DFT results

Formula, Symmetry, Case, Functional, Remark, Volume per atom [A^3/atom], experiment
trigonal TiSnS2Se2, No. 156, at 6 GPa, r²SCAN+rVV10, -, 20.3, -
triclinic GaAlCdSe3Te, No. 1, +3% biaxial strain in the (100) plane, DFT-PBEsol, -, 27.9, -
MnP-type NiGe, -, -1% uniaxial strain along [001], r²SCAN+rVV10, -, 13.1, unstrained NiGe (Pnma): volume = 13.40 Å³/atom (diffraction)
rhombohedral Cd3ZnRhSc, No. 160, -, PET-OMAD-S (machine-learned potential), -, 17.6, -
CTe2, Pa-3, at 1.5 GPa, PET-OMat-S+D3(BJ) (machine-learned potential), -, 29.7, -
monoclinic TaScBa2O6, No. 12, -, DFT-r2SCAN, -, 14.0, -
orthorhombic Mn2Ba3O5, No. 71, -, r²SCAN+rVV10, not the ground state, 16.2, -
hexagonal InFrTe2, No. 194, -, SCAN, -, 38.6, -